First-principles data

Formula; Symmetry; System; Theory; Result; observed
sodium bismuth sulfide; C2/c; -; DFT (r2SCAN); "shear modulus 21 GPa; Young's modulus 50 GPa"; -
Ca3V2O8; P21/c; -; DFT (PBEsol); bulk modulus 48 GPa; Ca3V2O8 (trigonal whitlockite-related, R3c): bulk modulus = 69 GPa (296 K, high-pressure synchrotron powder XRD)
Cs4Zn2SnGeTe8; Cc; -; hybrid DFT (HSE06); calculated band gap 1.3 eV; -
FeNiB2; Pmc21; double counting: fixed, bands: r2scan, kelvin: 600; r2SCAN+DMFT at 600 K with a fixed double counting; resistivity's change with a tenth of the assumed scattering rate 57 %; -